Simulation summary

Task: estimate the PBEsol result for brookite (titania).
Answer: mean atomic volume 10.7 Å3/atom
Experimentally, TiO2 (Pbca) has a volume of 10.72 Å³/atom (diffraction).

Q: What does CHGNet 0.3.0 (machine-learned potential) give for tetragonal BaTiO3 (P4mm)?
A: The mean atomic volume is 13.4 Å3/atom.
Measurements on it find a volume of 12.81 Å³/atom (298 K, diffraction).